Computed values

compound  space group  system  theory  remark  result  measured
tetragonal Ti$_3$Ni$_4$  I4/mmm  -  PET-OMat-S (machine-learned potential)  -  single-crystal elastic constant C44 66.49 GPa; Poisson's ratio (Hill) 0.338  -
hexagonal CoNi$_5$  P$\bar{6}$2m  (0001) in-plane biaxial strain of +2%, no out-of-plane cell relaxation  GGA-PBEsol  -  DOS within ~0.2 eV of E$_F$ 1.590 states/eV per atom; near-E$_F$ spin polarization -79.80 %; largest local spin magnetic moment μ$_{spin}$ 1.820 μ_B; ΔE vs. the undeformed cell 12.71 meV/atom; average in-plane normal stress (+ tensile, − compressive) 9.590 GPa  -
rhombohedral KClF$_6$  R$\bar{3}$m  under biaxial strain of -0.8% in the (11$\bar{2}$0) plane  HSE  -  strain along the (11$\bar{2}$0) plane normal 0.628 %  -
ReWCr10  P-1  +1% biaxial strain in the (001) plane  HSEsol  -  calculated band gap 0.0 eV  -
tetragonal Sr$_2$Y$_2$O$_5$  P4/mmm  -  v2-sregTM  -  lowest photon energy hν with α ≥ 10 μm⁻¹ 4.091 eV; optical reflectance for 589 nm light 12.77 %; RI at 589 nm 2.112; imaginary part of the refractive index at 589 nm 0.000; RI at 193 nm 1.859; imaginary part of the refractive index at 193 nm 1.133  -
C6H2F4O2  P21/c  +2% biaxial strain in the (010) plane  PET-MAD-S 1.6+D3(BJ) (machine-learned potential)  -  V/N 11 Å³ per atom  -
tetragonal Gd$_3$Co$_2$Zn  P4/mmm  -  r²SCAN  -  polycrystalline shear wave velocity 2.077 km/s; θ$_D$ from the mean sound velocity 249.9 K  -
trigonal Ni$_2$Pd$_4$Co$_3$In$_3$  P3m1  -  GGA-PBEsol  -  DOS within ~0.4 eV of E$_F$ 1.093 states/eV per atom; near-E$_F$ spin polarization -55.79 %; largest local spin magnetic moment μ$_{spin}$ 1.758 μ_B  -
monoclinic ordered In$_{0.25}$Al$_{0.75}$As  P2/c  -  r²SCAN  -  DOS within ~0.4 eV of E$_F$ 0.384 states/eV per atom  -
triclinic NiTa$_2$Cl$_{12}$  P$\bar{1}$  -3.6% axial strain in the [100] direction  rVV10  -  largest local spin magnetic moment μ$_{spin}$ 1.468 μ_B; ΔE vs. the undeformed cell 4.283 meV/atom; σ (uniaxial, tension positive) -1.642 GPa  -
Y2SeO6  I-42m  -2% biaxial strain in the (110) plane  HSE  -  calculated minimum direct band gap 5.611 eV  -
monoclinic B$_6$P$_5$As  Cm  -  GW (G0W0 from HSE06)  -  calculated band gap 2.0 eV  -
tetragonal TiGeO$_4$  I$\bar{4}$  -  PBEsol+DMFT  -  largest long-lived d-shell local moment in the paramagnetic state 0.039 μ_B; largest unscreened (instantaneous) d-shell local moment 1.206 μ_B  -
tetragonal ZrNCl  P4/nmm  -  r²SCAN  -  enthalpy of formation -1.9 eV atom⁻¹  -
InTaP2O8  C2/m  -  WC  -  orientationally averaged effective hole mass (harmonic average) 2.051 m₀  -
In2AlPSb2  F222  -  PET-OMAD-S (machine-learned potential)  -  V/N 23 Å³ per atom  -
monoclinic In$_2$GaSb$_3$  C2/c  -  PET-MAD-S 1.6 (machine-learned potential)  -  V/N 27 Å³ per atom  -
Y2Sc2InN5  C2  -  GGA-PBEsol  -  V/N 13 Å³ per atom  -
tetragonal Al$_2$Ni  I4/mcm  -  r²SCAN  -  DOS within ~0.4 eV of E$_F$ 0.366 states/eV per atom  -
SrRu2Ga5  Immm  +4.5% shear strain between [010] and [100]  HSE  -  DOS within ~0.2 eV of E$_F$ 0.412 states/eV per atom; ΔE vs. the undeformed cell 5.609 meV/atom; stress in shear 2.106 GPa  -
orthorhombic LuPdAl  Pnma  -1.5% axial strain in the [001] direction  r²SCAN+SOC  -  calculated band gap 0.0 eV  -
monoclinic ordered Ga$_{0.5}$Al$_{0.5}$As  C2/m  -  r²SCAN  -  bulk modulus K 68 GPa  -
monoclinic C$_6$H$_4$BCl$_3$N$_2$Se  C2/m  under 6 GPa pressure  r²SCAN+rVV10  -  V/N 11 Å³ per atom  C6H4BCl3N2Se (C2/m) at ambient pressure: volume = 14.43 Å³/atom (296 K, diffraction)
trigonal Ga$_3$Sc$_4$BN$_8$  P3m1  -  r²SCAN  doubtful  orientationally averaged effective hole mass (harmonic average) 0.634 m₀  -